Simulation summary

When Li₂VNbO₆ [R3̄] is calculated with SevenNet-l3i5 (machine-learned potential) (remark: without LO-TO splitting), the highest Γ-point phonon frequency is 813 cm^-1.

When an atomically thin sheet of antimony(III) telluride is calculated with PBE (remark: without LO-TO splitting), the highest Γ-point phonon frequency is 169 cm^-1.

When InAlP2 [P-4m2] (-0.8% biaxial strain in the (001) plane) is calculated with LDA (remark: without LO-TO splitting), the highest Γ-point phonon frequency is 424 cm^-1.

When YTaP₂Cl₂ [R3̄m] is calculated with PET-OMat-S (machine-learned potential) (remark: without LO-TO splitting), the highest Γ-point phonon frequency is 355 cm^-1.

We ran LDA on trigonal tellurium [P3₁21] ((0001) in-plane biaxial strain of +2%, no out-of-plane cell relaxation) (remark: without LO-TO splitting) and found that its highest Γ-point phonon frequency is 124 cm^-1. When unstrained Te (P3121) is measured, the highest zone-centre phonon is 141.2 cm⁻¹ (powder, Raman).

When BaAl2HfO6 [R32] (on the lattice of BaAl2TiO6) is calculated with r2SCAN (remark: without LO-TO splitting), the highest Γ-point phonon frequency is 778 cm^-1.

We ran PBE+D3(BJ) on WMoS2Se2 [Cm] (-0.8% uniaxial strain along [010]) (remark: without LO-TO splitting) and found that its highest Γ-point phonon frequency is 405 cm^-1.

We ran PBE+D3(BJ) on Zn₃In₂S₆ [P3m1] ((0001) in-plane biaxial strain of +3.6%, no out-of-plane cell relaxation) (remark: without LO-TO splitting) and found that its highest Γ-point phonon frequency is 361 cm^-1.

We ran SevenNet-l3i5 (machine-learned potential) on Pb2ZrNbO6 [P4/mmm] (remark: without LO-TO splitting) and found that its highest Γ-point phonon frequency is 693 cm^-1.

We ran PBE on chalcopyrite MgSiP2 [I-42d] (remark: without LO-TO splitting) and found that its highest Γ-point phonon frequency is 465 cm^-1.

We ran PBEsol on C15 CaAl2 [Fd-3m] (at 1 GPa) (remark: without LO-TO splitting) and found that its highest Γ-point phonon frequency is 371 cm^-1.

When AgBiAsI [R3m] (on the lattice of AgBiPI) is calculated with r2SCAN+D4 (remark: without LO-TO splitting), the highest Γ-point phonon frequency is 191 cm^-1.

We ran PBEsol on TiPtSi [Pnma] (ε_biax = -2% in the (010) plane) (remark: without LO-TO splitting) and found that its highest Γ-point phonon frequency is 469 cm^-1.

We ran SevenNet-0 (machine-learned potential) on Fe2CoMnNi4 [Pmmm] (remark: without LO-TO splitting) and found that its highest Γ-point phonon frequency is 274 cm^-1.

We ran MACE-MPA-0 (machine-learned potential) on Sr2PdO3 [Immm] (+0.75% biaxial strain in the (100) plane) (remark: without LO-TO splitting) and found that its highest Γ-point phonon frequency is 498 cm^-1.

When PbSiCl6 [P312] is calculated with PBEsol+D3 (remark: without LO-TO splitting), the highest Γ-point phonon frequency is 404 cm^-1.

We ran PET-OMat-S (machine-learned potential) on CoPtNi₂ [C2/m] (remark: without LO-TO splitting) and found that its highest Γ-point phonon frequency is 256 cm^-1.

When Be₃InPSb₂ [P6̄m2] is calculated with MACE-MPA-0 (machine-learned potential) (remark: without LO-TO splitting), the highest Γ-point phonon frequency is 495 cm^-1.

When lanthanum lutetium oxide [P3m1] is calculated with PBEsol (remark: without LO-TO splitting), the highest Γ-point phonon frequency is 528 cm^-1.

When gamma-gallium(II) selenide (ε_biax = +0.75% in the (0001) plane) is calculated with MACE-MPA-0+D3(BJ) (machine-learned potential) (remark: without LO-TO splitting), the highest Γ-point phonon frequency is 289 cm^-1. In experiments on unstrained GaSe (γ, R3m), the highest zone-centre phonon is 307.4 cm⁻¹ (single crystal, 298 K, A1 mode, Raman scattering).

We ran PBE on Al3As2Sb [Pm] (remark: without LO-TO splitting) and found that its highest Γ-point phonon frequency is 360 cm^-1.

We ran PBEsol on NaLiTiMoO6 [R3] (remark: without LO-TO splitting) and found that its highest Γ-point phonon frequency is 892 cm^-1.

When MgCdZn₂S₄ [P3m1] (ε_biax = -2% in the (0001) plane) is calculated with PBEsol (remark: without LO-TO splitting), the highest Γ-point phonon frequency is 391 cm^-1.

We ran PBE on beta-Si3N4 [P63/m] (+3.6% uniaxial strain along [1-100], other dimensions held) (remark: without LO-TO splitting) and found that its highest Γ-point phonon frequency is 987 cm^-1. Measurements on unstrained Si3N4 (P63/m) find a highest zone-centre phonon of 1047 cm⁻¹ (Raman).

We ran MACE-MPA-0 (machine-learned potential) on Ag2PdSn [Pm] (remark: without LO-TO splitting) and found that its highest Γ-point phonon frequency is 149 cm^-1.

When B2 nickel monoaluminide [Pm3̄m] ((001) in-plane biaxial strain of +1.5%, no out-of-plane cell relaxation) is calculated with EAM (force field) (remark: without LO-TO splitting), the highest Γ-point phonon frequency is 310 cm^-1.

When ZnSnN2 [P3m1] (on the lattice of ZnGeN2) is calculated with PBE (remark: without LO-TO splitting), the highest Γ-point phonon frequency is 706 cm^-1.

We ran SevenNet-0 (machine-learned potential) on wurtzite GaN [P63mc] (+3.6% biaxial strain in the (0001) plane) (remark: without LO-TO splitting) and found that its highest Γ-point phonon frequency is 623 cm^-1. In experiments on unstrained GaN (P63mc), the highest zone-centre phonon is 692 cm⁻¹ (300 K, inelastic x-ray scattering).

When K2La2Hf3O10 [I4/mmm] is calculated with CHGNet 0.3.0 (machine-learned potential) (remark: without LO-TO splitting), the highest Γ-point phonon frequency is 742 cm^-1.

When CuAu-ordered In₀.₅Ga₀.₅Sb [P4̄m2] (-0.8% [100] uniaxial strain) is calculated with PBEsol (remark: without LO-TO splitting), the highest Γ-point phonon frequency is 204 cm^-1.

When carbon [R3̄m] is calculated with rev-vdW-DF2 (remark: without LO-TO splitting), the highest Γ-point phonon frequency is 1562 cm^-1. Measurements on C (diamond, Fd-3m) find a highest zone-centre phonon of 1331 cm⁻¹ (Raman).

We ran PBE+D3(BJ) on Pb₂Pd [I4/mmm] (remark: doubtful: differences from other cells or methods may come from unequal k-meshes, smearings or other settings; without LO-TO splitting) and found that its highest Γ-point phonon frequency is 104 cm^-1.